## Ca3GeN3 (R-3)
HSE results
computed direct band gap: 1.68 eV
computed SOC-corrected band gap: 1.26 eV

## Mg(HSeO3)2 (P21/c)
HSE results
computed direct band gap: 6.07 eV

## La2CSe (R-3m)
HSE results
computed direct band gap: 0.34 eV
computed SOC-corrected band gap: 0.26 eV
volumetric mass density: 6.21 g/cc
energy above the lowest-energy combination of other phases: 63 meV per atom

## K2AuI (potassium gold iodide) (P21/m)
HSE results
computed direct band gap: 1.71 eV
computed SOC-corrected band gap: 1.42 eV

## orthorhombic Al2Mo3O12
HSE results
computed direct band gap: 5.48 eV
volumetric mass density: 3.39 g/cc
energy above the lowest-energy combination of other phases: -56 meV per atom

## CdAs2 (P43212)
HSE results
computed direct band gap: 1.51 eV
computed SOC-corrected band gap: 1.46 eV
observed: CdAs2 (I4122): band gap = 1.0 eV (approximate value, crystalline)

## Sc2GeSe4 (Fd-3m)
r²SCANh results
computed direct band gap: 1.42 eV
volumetric mass density: 4.40 g/cc
energy above the lowest-energy combination of other phases: 92 meV per atom

## SrZnO2 (strontium zinc oxide) (P3121)
HSE results
computed direct band gap: 3.85 eV
computed SOC-corrected band gap: 3.85 eV
observed: SrZnO2 (Pnma): band gap = 3.95 eV (nanostructure, optical absorption edge)

## Bi2O2(SO4) (Pnma)
HSE results
computed direct band gap: 3.88 eV

## PbBi2Po2S2 (R-3m)
HSE results
computed direct band gap: 0.52 eV

## LiBa4CuO4(CO3)2 (I-42m)
HSE results
computed direct band gap: 3.46 eV
computed SOC-corrected band gap: 2.76 eV
volumetric mass density: 5.26 g/cc
energy above the lowest-energy combination of other phases: -8 meV per atom

## HgBeS2 (mercury beryllium sulfide) (I-42d)
HSE results
computed direct band gap: 2.53 eV
volumetric mass density: 5.94 g/cc
energy above the lowest-energy combination of other phases: 39 meV per atom

## α-PbO2-type SnO2 (Pbcn)
HSE results
computed direct band gap: 3.22 eV
volumetric mass density: 7.07 g/cc
energy above the lowest-energy combination of other phases: 19 meV per atom
observed: SnO2 (Pbcn): band gap = 3.74 eV (film, optical transmission); SnO2 (tetragonal, P42/mnm): density = 6.95 g/cm³ (293 K)

## Si2BAs (I-42d)
r²SCAN results
computed direct band gap: 0.27 eV

## KCu3Te2 (potassium copper telluride) (C2/m)
HSE results
computed direct band gap: 1.14 eV

## AgAlSeS (Cc)
HSE results
computed direct band gap: 2.70 eV
computed SOC-corrected band gap: 2.68 eV

## petedunnite (CaZnSi2O6) (C2/c)
HSE results
computed direct band gap: 6.33 eV
volumetric mass density: 3.81 g/cc
energy above the lowest-energy combination of other phases: 33 meV per atom

## zinc-blende GaP (F-43m)
HSE results
computed direct band gap: 2.86 eV
observed: smallest direct gap = 2.9 eV (300 K)

## CaGd2Te4 (P2/m)
HSE results
computed direct band gap: 1.22 eV

## Mg3Ga2O6 (magnesium gallium oxide) (Pmc21)
HSE results
computed direct band gap: 4.82 eV

## Ca3GeSi2O9 (P-1)
HSE results
computed direct band gap: 6.41 eV
volumetric mass density: 3.17 g/cc
energy above the lowest-energy combination of other phases: 6 meV per atom

## Ga7Ti(BF4)8 (P1)
HSE results
computed direct band gap: 1.47 eV

## Mg2CdTe3 (Cc)
HSE results
computed direct band gap: 2.71 eV

## SrSn3Se4 (Pm)
HSE results
computed direct band gap: 0.96 eV
computed SOC-corrected band gap: 0.84 eV

## TbInGe2O7 (C2/c)
HSE results
remark: 4f levels left out
computed direct band gap: 4.69 eV

## InAl2N3 (indium aluminum nitride) (Cmc21)
HSEsol results
computed direct band gap: 3.61 eV
computed SOC-corrected band gap: 3.61 eV
volumetric mass density: 5.02 g/cc
energy above the lowest-energy combination of other phases: 5 meV per atom

## La4Ti5Si4O22 (C2/m)
HSE results
computed direct band gap: 0.60 eV

## Bi10Mo3O24 (bismuth molybdenum oxide) (C2)
r²SCAN results
computed direct band gap: 3.04 eV

## CuGeON (Pmc21)
r²SCANh results
computed direct band gap: 2.52 eV
computed SOC-corrected band gap: 2.05 eV
volumetric mass density: 5.25 g/cc
energy above the lowest-energy combination of other phases: 83 meV per atom

## Ba6VO8 (Fm-3m)
HSE results
computed direct band gap: 2.41 eV

## ordered Cd0.8Zn0.2Se (R3m)
r²SCAN+rVV10 results
computed direct band gap: 1.05 eV

## Mg(IO3)2 (P21)
HSE results
computed direct band gap: 5.11 eV